First-principles data

Ti5Ta (P-62m), +2.4% uniaxial strain along [0001] by WC -> electronic density of states near the Fermi level (within about 0.2 eV) 1.551 states/eV per atom
V2Cu (Fmmm), +1.6% biaxial strain in the (001) plane by r2SCAN meta-GGA -> electronic density of states near the Fermi level (within about 0.2 eV) 0.816 states/eV per atom, mean Fermi velocity ⟨v<sub>F</sub>⟩ 3.469 10⁵ m/s, E<sub>strain</sub> 4.684 meV atom⁻¹, avg. in-plane stress (+ = tension) 3.967 GPa
CuAlO<sub>2</sub> (copper(I) aluminate) (R3m, no. 160) by r2SCAN meta-GGA -> calculated band gap 0.00 eV
Al<sub>3</sub>Ga<sub>4</sub>As<sub>7</sub> (C2, no. 5), ordering with C2 symmetry, 48% of pairs unlike by HSE06@PBE -> calculated band gap 1.78 eV
In<sub>3</sub>Y<sub>6</sub>O<sub>2</sub> (I4/mmm, no. 139) by DFT (PBEsol) -> electronic density of states near the Fermi level (within about 0.4 eV) 0.543 states/eV per atom, polycrystalline shear modulus in the Voigt-Reuss-Hill approximation 32.03 GPa, modulus of elasticity (Hill average) 83.63 GPa, second-order elastic constant C<sub>11</sub> 115.2 GPa, second-order elastic constant C<sub>12</sub> 56.38 GPa, second-order elastic constant C<sub>13</sub> 48.74 GPa
K2HgSiTe4 (P42/mcm), P-42m order with 0% unlike pairs by HSE06 hybrid DFT -> ΔE<sub>f</sub> -0.55 eV atom⁻¹
RbCs<sub>3</sub>OI<sub>2</sub> (Immm, no. 71) by MACE-MPA-0 (machine-learned potential) (remark: without LO-TO splitting) -> ω<sub>max</sub>(Γ) 211 cm^-1
In<sub>6</sub>NP<sub>3</sub>As<sub>2</sub> (Pm, no. 6) by r2SCAN meta-GGA -> lattice parameter a 7.132 Å, unit cell dimension b 4.117 Å, unit-cell parameter c 10.06 Å, ρ<sub>calc</sub> 5.318 g cm⁻³, average nearest-neighbour interatomic distance 2.441 Å, conventional-cell β 90.43 deg
FeV<sub>3</sub>Ti<sub>2</sub> (R-3m, no. 166) by HSEsol -> K<sub>0</sub> 206 GPa
Ni3CuAl6 (P3m1) by HSE06 hybrid DFT -> calculated band gap 0.00 eV
PtPd<sub>6</sub>Fe (P4/mmm, no. 123) by OFR2 -> electronic density of states near the Fermi level (within about 0.2 eV) 1.133 states/eV per atom, spin polarisation of the electronic states near the Fermi level -22.30 %, maximum local spin moment 3.328 μB
Co<sub>8</sub>W<sub>2</sub>NbTa (P3m1, no. 156) by LAK (remark: doubtful: it includes the strain energy of another functional's geometry) -> ΔE<sub>f</sub> 0.35 eV atom⁻¹
Sn<sub>2</sub>S (P6<sub>3</sub>/mmc, no. 194) by HSE06 hybrid DFT -> volume 24.2 Å3/atom
CuCd2GaTe4 (Pmn21) by DFT-LDA -> calculated E<sub>g</sub>^dir 0.206 eV
chalcopyrite CdGeAs2 (I-42d) by r2SCAN meta-GGA -> polycrystalline shear modulus in the Voigt-Reuss-Hill approximation 31.02 GPa, modulus of elasticity (Hill average) 79.67 GPa, second-order elastic constant C<sub>11</sub> 92.56 GPa, second-order elastic constant C<sub>12</sub> 46.24 GPa, second-order elastic constant C<sub>13</sub> 48.67 GPa, second-order elastic constant C<sub>33</sub> 81.66 GPa [experiment: shear modulus = 29.5 GPa, Young's modulus = 74 GPa, C11 = 98 GPa (single crystal), C12 = 60.5 GPa (single crystal), C13 = 59.6 GPa (single crystal), C33 = 86.6 GPa (single crystal)]
Fe4CoNi15 (P4/mmm), -3% uniaxial strain along [110] by r2SCAN meta-GGA -> volume 10.7 Å3/atom